First-principles data

DFT (PBEsol) run on lead zirconate titanate 50/50 (Pb₂ZrTiO₆) in #123, relaxed from Pmmm finished: calculated minimum direct band gap = 1.559 eV
r²SCAN+rVV10 run on face-centered cubic elemental ruthenium finished: bulk modulus K = 342 GPa [experiment: Ru (hcp, P63/mmc): bulk modulus = 323.4 GPa (powder, 300 K, XRD compression curve to 151 GPa)]